First-principles data

Within DFT (r2SCAN), MgAg₂Au(1 1 2) in I4/mmm, tetragonal is found to have a work function Φ of 4.38 eV.
The dilute limit of P doping in Hf₅TaC₄ in C2/m, monoclinic was studied in DFT (r2SCAN), where its E_sol(P_C) equals -1.55 eV, its solution energy of P on the C site at saturation equals 1.61 eV and its relaxation volume of P on the C site equals 11.0 Å^3.
In₃SbS₂ in Cmc2₁, orthorhombic was studied in r2SCAN+rVV10, where its cell volume per atom equals 32.8 A^3/atom.
Sc₂Te₃ in Fddd, orthorhombic (no spin) was studied in r2SCAN+rVV10, where its calculated lowest direct bandgap equals 0.24 eV.
Al₇Ti₈SbN₁₆ in P-1, triclinic was studied in DFT (r2SCAN), where its E_f equals -1.34 eV atom⁻¹.
Within DFT (r2SCAN), Fe13Ga3 in Amm2 is found to have a B0 of 155 GPa.
Within PBEsol, at the ground state's structure, SrAl₂Se₄ in Cccm, orthorhombic is found to have an estimated depth of the Ce³⁺ 5d level below the conduction band edge of 1.34 eV.
Experiment gives Ta2O5 (Amm2) a band gap of 4.0 eV (powder, diffuse reflectance). Experiment gives Ta2O5 (phase not stated) a band gap of 4.0 eV. Ta₂O₅ in Pmmn, orthorhombic was studied in hybrid DFT (HSE06), where its calculated lowest direct bandgap equals 4.52 eV and its calculated fundamental gap including spin–orbit effects equals 3.85 eV.
Within r2SCAN+rVV10, Ag₃Hg₂In₃Te₈ in P-4, tetragonal is found to have a modulus of rigidity (G) of 13 GPa and a modulus of elasticity of 37 GPa.
MoCoB(2 1 0) in Pnma, orthorhombic (no spin) was studied in DFT (r2SCAN), where its work function Φ equals 4.92 eV.
NiTaO4 in I41md was studied in DFT (r2SCAN), where its modulus of rigidity (G) equals 95 GPa and its modulus of elasticity equals 246 GPa.
Within hybrid DFT (HSE06), LiNd(SO₄)₂ in P-1, triclinic (remark: 4f levels left out) is found to have a calculated bandgap of 7.09 eV.